Computed values

Compound; Symmetry; System; Method; Remark; Computed Eg [eV]; observed
Cd1 Co1 Mn1 Si1; P4mm; -; WC; -; 0.00; -
beta-MoB; Cmcm; +0.5% biaxial strain in the (100) plane; DFT-HSE06; -; 0.00; unstrained MoB (β, Cmcm): band gap = 0 eV (metallic, no gap)
wurtzite LiCl; -; -; HSE06@PBE; -; 7.30; LiCl (Fm-3m): band gap = 9.4 eV
ordered SnSe0.5Te0.5; Pmn21; +0.8% uniaxial strain parallel to [100]; GW (G0W0@HSE06); -; 0.80; -
Ba1 La1 N5 Ti2; P4/mmm; -; DFT-PBEsol; -; 0.00; -
ordered Sn0.5Ge0.5S0.25Se0.75; Cmmm; -; WC; -; 0.00; -
Bi1 Cd1 P1; C2; -; BEEF-vdW; -; 0.00; -
L10-ordered MnGa; -; -; PBEsol+DMFT; not the ground state; 0.00; -
Al1 As3 Ga5 P3; P3m1; -; N12-SX; -; 1.93; -
Ca3 Ir1 O6; Fm-3m; -; TPSS; -; 0.00; -
HgF; I4/mmm; at 0.5 GPa; vdW-DF-cx; -; 0.59; -
V6CrGe; Pm-3; -2.4% uniaxial strain along [001]; DFT-r2SCAN; -; 0.00; -
Cu3 Ir1 Ta4; Pmmm; +2.25% [010] uniaxial strain, lateral dimensions fixed; DFT-HSE06; -; 0.00; -
C6H8O4; P-1; -; MN12-SX; -; 4.87; -
Ag3 Al2 In1 Se6; I-4; under 2 GPa pressure; DFT-HSE06; -; 1.88; -
Ge1 Mn2 V1; P4/mmm; -; DFT-PBEsol; -; 0.00; -
ordered Si0.5Ge0.5C; P3m1; under 8 GPa pressure; r2SCAN0; -; 3.55; -
ordered Zr0.2Ti0.8O2; P-3m1; -; HISS; -; 4.71; Zr0.2Ti0.8O2 (I41/amd): band gap = 3.29 eV (nanostructure, UV/vis spectroscopy)
C4H8N2O2Se; P-1; at 3 GPa; HISS; -; 3.41; -
Ir1 Si1; Pmmn; at the lattice parameters of NiSi; DFT-PBEsol; -; 0.00; -
Ca1 Ga1 La1 Si1; Amm2; -; DFT-HSE06; -; 0.00; -
ordered In0.25Al0.75As0.25Sb0.75; R3m; -; DFT-HSE06; -; 1.03; -
ordered Ga0.25Al0.75Sb0.25As0.75; P3m1; (0001) biaxial strain, ε = +1.2%; SCAN0; -; 1.39; -
Au4 Cu3 Fe1; Pmmm; -; HISS; doubtful: it relaxed to a cell whose proportions differ from the given one's by over 8%; 0.00; -
Li2HgGeTe2S2; C2; -; DFT-r2SCAN; -; 1.54; -
Mo5 Nb2; C2/m; -; HISS; -; 0.00; -
Pt1 S6 Sn1 Zr1; P3m1; -; HSE06+D3; -; 1.41; -
SnC6Si; Amm2; +2% uniaxial strain along [010]; sX-LDA; -; 0.00; -
HfZrCo2B6; C2/m; -; DFT-HSE06; -; 0.00; -
Cr2 Mo3; P4/mmm; -; DFT-PBEsol; -; 0.00; -
Ag5Pt4Ni; Pmmm; -; r2SCAN+rVV10; -; 0.00; -
Ga3 Mn2; P-3m1; (0001) biaxial strain, ε = -3.6%; DFT (LDA); -; 0.00; -